PBEsol run on CoCu₂ [No. 225] finished: magnetic moment = 0.56 μB/atom
r2SCAN run on MgY₂O₄ [No. 139] finished: lattice constant a = 3.762 Å, lattice constant c = 11.77 Å, density = 5.305 g/cm³, mean distance to the nearest neighbour = 2.030 Å, shortest distance from O to its first shell of neighbours = 1.881 Å, longest distance from O to its first shell of neighbours = 2.154 Å
PBE run on lanthanum monoxide (LaO) [No. 160], cell parameters taken from GdO finished: mean distance to the nearest neighbour = 2.327 Å, mean distance from the La site to its 4 nearest neighbours = 2.331 Å
PBEsol run on Pt2SeTe3 [Pm] (remark: doubtful: it relaxed to a cell whose proportions differ from the given one's by over 8%) finished: volume = 23.2 Å³/atom
PET-OMat-S (machine-learned potential) run on PtCoNi₂Ge₂Si₂ [No. 6] finished: shear modulus (Hill average) = 64.23 GPa, Young's modulus (Hill average) = 169.4 GPa, Poisson's ratio (Hill average) = 0.319, longitudinal speed of sound in a polycrystal = 5.260 km/s, transverse speed of sound in a polycrystal = 2.712 km/s, elastic Debye temperature = 378.6 K
PBEsol run on α-quartz SiO2 [P3121], +2.4% biaxial strain in the (0001) plane, other dimensions held finished: static dielectric constant = 4.5 [experiment: unstrained SiO2 (quartz, P3121): static permittivity 4.5 (at 1.8 GHz)]
LDA run on PZT 50/50 (Pb₂ZrTiO₆) [No. 99] finished: lowest optical phonon at the zone centre (negative if imaginary) = -30.23 cm⁻¹, mean electronic relative permittivity = 6.835, long-wavelength refractive index (mean over directions) = 2.614 [experiment: PbZr0.5Ti0.5O3 (alloy, P4mm): refractive index 2.54 (film, ellipsometry at 633 nm); PbZr0.5Ti0.5O3 (perovskite, P4mm): electronic permittivity 5.64 (film, spectroscopic ellipsometry)]
revPBE run on KCu3VS4 [P-43m] finished: volume = 22.8 Å³/atom
PW91 run on rock-salt lead sulfide, [110] axis strained uniaxially by +3% finished: energy relative to the unstrained cell = 4.552 meV/atom, uniaxial stress, positive in tension = 1.845 GPa
r2SCAN+D3(BJ)-ATM run on BiGaSe₂Te [No. 160] finished: formation energy = -0.35 eV/atom
CHGNet 0.3.0 (machine-learned potential) run on RbCuMnS₂ [No. 119], (001) in-plane biaxial strain of -1.5% finished: energy relative to the unstrained cell = 0.815 meV/atom, mean in-plane stress, positive in tension = -0.408 GPa
AM05 run on PtAuSn₆Bi₂ [No. 5] (remark: doubtful: it includes the strain energy of another functional's geometry) finished: formation energy = -0.18 eV/atom
MACE-MPA-0 (machine-learned potential) run on Bi2AlFeO6 [R3], +3% uniaxial strain along [0001], other dimensions held (remark: not the ground state) finished: energy relative to the unstrained cell = 5.360 meV/atom, uniaxial stress, positive in tension = 4.448 GPa
LDA run on Mg₅S₂Se₂Te [No. 160] finished: formation energy = -1.26 eV/atom
LDA run on AgCu₂Al₃ [No. 42], (001) in-plane biaxial strain of +1.6% finished: density of states within about 0.2 eV of the Fermi level = 0.309 states/eV per atom
SevenNet-l3i5 (machine-learned potential) run on rutile (titanium dioxide) (remark: without LO-TO splitting) finished: highest zone-center phonon = 757 cm-1 [experiment: highest zone-centre phonon 828 cm⁻¹ (300 K, polarised Raman)]